Calculated properties

ordered Hf0.25Ti0.25Zr0.5O2 (space group I-42m, tetragonal), +2% (100) biaxial strain by PET-OMAD-S+D3(BJ) (machine-learned potential) -> volume 10.9 Å³/atom
TiNbSiGe (space group Pmmm) by PET-OMat-S (machine-learned potential) -> bulk modulus K 138 GPa
Au3Ag3Sn2 (space group Pmm2, orthorhombic), P = 10 GPa by DFT-LDA -> density of states N(E) averaged over approximately EF ± 0.2 eV 0.302 states/eV per atom
Ni3Sn2Bi2 (space group Cm, monoclinic), +1% uniaxial strain parallel to [100] by r2SCAN meta-GGA -> density of states N(E) averaged over approximately EF ± 0.2 eV 0.486 states/eV per atom
ordered Ga0.5Al0.5P0.5As0.5 (space group Pmm2, orthorhombic), -1.6% uniaxial strain parallel to [010] by DFT (PBEsol) (remark: doubtful) -> orientationally averaged electronic relative permittivity εr,∞ 10.37, mean long-wavelength refractive index 3.221
ordered AlSe0.5S0.5 (space group R3m, rhombohedral), at the lattice parameters of Ga2SeS by PBE+D3(BJ) -> reciprocal of the direction-averaged inverse hole effective mass 0.454 mₑ
Ga2AlAs3 (space group R3, rhombohedral) by DFT (PBE) -> reciprocal of the direction-averaged inverse hole effective mass 0.114 mₑ
Hf3GeO8 (space group P-4m2, tetragonal) by PET-OMAD-S (machine-learned potential) -> volume 10.7 Å³/atom
Pd3Au3Sn2 (space group R-3m, rhombohedral), at the lattice parameters of Co3Au3Sn2 by DFT (PBE) (remark: doubtful: it relaxed to a cell whose proportions differ from the given one's by over 8%) -> density of states N(E) averaged over approximately EF ± 0.2 eV 0.328 states/eV per atom
rock salt barium selenide by DFT (PBEsol) -> unit cell dimension a 6.579 angstrom, crystallographic density Dx 5.045 g cm⁻³, average nearest-neighbour interatomic distance 3.290 angstrom [measured: a = 6.59 Å (powder, X-ray diffraction), density 5.02 g/cm³ (cubic, 298 K)]
Ca2WTeO8 (space group I-4), -3% biaxial strain in the (100) plane by r2SCAN meta-GGA -> c 11.02 angstrom, crystallographic density Dx 5.672 g cm⁻³, average nearest-neighbour interatomic distance 1.911 angstrom, d_min(O–first shell) 1.788 angstrom, largest O–ligand distance in the first coordination shell 1.838 angstrom, ε⊥ (normal to the (100) plane) 2.854 %
Fe3Ni3AlSb (space group Amm2, orthorhombic), -0.75% (001) biaxial strain by DFT (PBE) -> net magnetic moment μ 0.79 μB per atom